Calculated properties

Crystal	Symmetry	System	Method	Remark	Result	experiment
Cu$_2$NiPbS$_4$	No. 82	uniaxially strained by +1.6% along [001]	PBEsol	-	density of states within about 0.2 eV of the Fermi energy 0.703 states/eV per atom	-
InBPAs	No. 6	-	PBE	doubtful	density of states within about 0.2 eV of the Fermi energy 0.044 states/eV per atom	-
Cd$_2$CuO$_3$	No. 71	-	PBEsol	-	density of states within about 0.2 eV of the Fermi energy 0.140 states/eV per atom	-
BaCrSb2	I4/mmm	at 4 GPa	optB88-vdW	-	density of states within about 0.2 eV of the Fermi energy 0.705 states/eV per atom; highest spin magnetic moment among all atomic sites 3.107 Bohr magnetons	-
hcp elemental iron	-	-	WC	-	density of states within about 0.2 eV of the Fermi energy 1.170 states/eV per atom	-
NiAs-type CrSb	P63/mmc	-	PBEsol	-	density of states within about 0.2 eV of the Fermi energy 0.585 states/eV per atom; ⟨v$_F$⟩ 4.540 10⁵ m/s; spin polarization around the Fermi energy 22.23 %; highest spin magnetic moment among all atomic sites 2.631 Bohr magnetons	ordered moment 2.8 μB (NiAs type, for Cr, neutron diffraction)
VSnS$_3$Se	No. 156	-	PBE+D3(BJ)	-	density of states within about 0.2 eV of the Fermi energy 0.438 states/eV per atom; spin polarization around the Fermi energy 71.35 %; highest spin magnetic moment among all atomic sites 1.193 Bohr magnetons	-
Pb$_2$InN	No. 63	-	r2SCAN	-	density of states within about 0.2 eV of the Fermi energy 0.381 states/eV per atom	-
CuBr2	C2/m	+0.8% biaxial strain in the (001) plane	PBE+D3(BJ)	-	density of states within about 0.2 eV of the Fermi energy 0.660 states/eV per atom; ⟨v$_F$⟩ 3.554 10⁵ m/s; E(ε) − E(0) 0.514 meV per atom; mean in-plane normal stress in the tension-positive convention 0.438 GPa	-
TiV$_2$NbSi$_4$	No. 25	-	SCAN	-	density of states within about 0.2 eV of the Fermi energy 0.511 states/eV per atom	-
C15 ScAl$_2$	No. 227	-	PBE	doubtful	density of states within about 0.2 eV of the Fermi energy 0.601 states/eV per atom	-
PtPdGeSi	Pmc21	+0.8% uniaxial strain along [001]	revPBE	-	density of states within about 0.2 eV of the Fermi energy 0.246 states/eV per atom	-
GaTa	No. 65	uniaxially strained by -3% along [010]	PBE	-	density of states within about 0.2 eV of the Fermi energy 0.367 states/eV per atom; ⟨v$_F$⟩ 5.692 10⁵ m/s; longitudinal stress in uniaxial tension (+) or compression (−) -3.736 GPa	-
rutile-type palladium difluoride	-	-	r2SCAN	-	density of states within about 0.2 eV of the Fermi energy 0.836 states/eV per atom	-
ScBiFe$_2$O$_6$	No. 12	-	PBEsol	-	density of states within about 0.2 eV of the Fermi energy 0.548 states/eV per atom; spin polarization around the Fermi energy -50.00 %; highest spin magnetic moment among all atomic sites 1.805 Bohr magnetons	-
Li2Ag3In3	Cm	+1.5% biaxial strain in the (001) plane	PBE+D3(BJ)	doubtful: the k-mesh, or the interpolation on it, may be too coarse	density of states within about 0.2 eV of the Fermi energy 0.289 states/eV per atom	-
SrRuO$_3$ (monostrontium ruthenate)	No. 74	-	PBEsol	-	density of states within about 0.2 eV of the Fermi energy 0.472 states/eV per atom; spin polarization around the Fermi energy -25.64 %; highest spin magnetic moment among all atomic sites 0.965 Bohr magnetons	SrRuO3 (perovskite, Pnma): ordered moment 1.4 μB (for Ru, neutron diffraction)
RhCo	No. 166	-3% biaxial strain in (11-20), no Poisson relaxation	PBEsol	-	density of states within about 0.2 eV of the Fermi energy 1.244 states/eV per atom; ⟨v$_F$⟩ 3.632 10⁵ m/s; spin polarization around the Fermi energy -12.02 %; highest spin magnetic moment among all atomic sites 1.548 Bohr magnetons; E(ε) − E(0) 46.82 meV per atom; mean in-plane normal stress in the tension-positive convention -21.86 GPa	-
TaNbS$_5$	No. 6	-	PBE	-	density of states within about 0.2 eV of the Fermi energy 0.567 states/eV per atom	-
1T-PtSe2	P-3m1	-	r2SCAN	-	density of states within about 0.2 eV of the Fermi energy 0.196 states/eV per atom	-
Fe$_3$AlH	No. 221	under uniaxial strain of -2.4% in the [110] direction, other dimensions fixed	PBEsol	-	density of states within about 0.2 eV of the Fermi energy 0.720 states/eV per atom; spin polarization around the Fermi energy -80.44 %; highest spin magnetic moment among all atomic sites 1.851 Bohr magnetons; E(ε) − E(0) 6.070 meV per atom; longitudinal stress in uniaxial tension (+) or compression (−) -8.595 GPa	-
Zr$_4$CoHg	No. 97	-	rev-vdW-DF2	-	density of states within about 0.2 eV of the Fermi energy 1.290 states/eV per atom	-
Sr$_2$TiNbO$_6$	No. 123	biaxial ε$_∥$ = +2.4%, (110) plane	PBEsol	-	density of states within about 0.2 eV of the Fermi energy 0.219 states/eV per atom; E(ε) − E(0) 16.09 meV per atom; mean in-plane normal stress in the tension-positive convention 8.545 GPa	-
WTaP2I2	P-6m2	-	r2SCAN	-	density of states within about 0.2 eV of the Fermi energy 0.774 states/eV per atom	-
LiAg$_2$Sb	No. 225	-	LDA	-	density of states within about 0.2 eV of the Fermi energy 0.117 states/eV per atom	-
TaNbAsBi	Imm2	at 7.5 GPa	rSCAN	-	density of states within about 0.2 eV of the Fermi energy 0.236 states/eV per atom; ⟨v$_F$⟩ 4.438 10⁵ m/s	-
gamma-TiCu	No. 129	biaxial ε$_∥$ = +0.75%, (001) plane	LDA	-	density of states within about 0.2 eV of the Fermi energy 0.612 states/eV per atom; ⟨v$_F$⟩ 3.867 10⁵ m/s; E(ε) − E(0) 0.932 meV per atom; mean in-plane normal stress in the tension-positive convention 1.484 GPa	-
KTiPCl	No. 160	uniaxially strained by -1.5% along [0001]	PBEsol	-	density of states within about 0.2 eV of the Fermi energy 0.481 states/eV per atom; ⟨v$_F$⟩ 0.984 10⁵ m/s; spin polarization around the Fermi energy 86.20 %; highest spin magnetic moment among all atomic sites 0.679 Bohr magnetons; E(ε) − E(0) 1.218 meV per atom; longitudinal stress in uniaxial tension (+) or compression (−) -0.989 GPa	-
BaZrPb6	P4/mmm	-	revPBE	-	density of states within about 0.2 eV of the Fermi energy 0.692 states/eV per atom	-
AuIn$_4$	No. 12	uniaxially strained by +1.6% along [010]	PBEsol	-	density of states within about 0.2 eV of the Fermi energy 0.406 states/eV per atom; E(ε) − E(0) 0.813 meV per atom; longitudinal stress in uniaxial tension (+) or compression (−) 0.407 GPa	-
bcc nickel	-	-	PBEsol	-	density of states within about 0.2 eV of the Fermi energy 1.699 states/eV per atom; ⟨v$_F$⟩ 2.655 10⁵ m/s; spin polarization around the Fermi energy -57.53 %; highest spin magnetic moment among all atomic sites 0.541 Bohr magnetons; ΔE vs. FCC 103.6 meV per atom	Ni (Fm-3m): ordered moment 0.62 μB (for Ni, neutron scattering)
ordered Zr$_{0.25}$Ti$_{0.75}$Si	No. 6	pressure: 4 GPa	r2SCAN	-	density of states within about 0.2 eV of the Fermi energy 0.270 states/eV per atom	-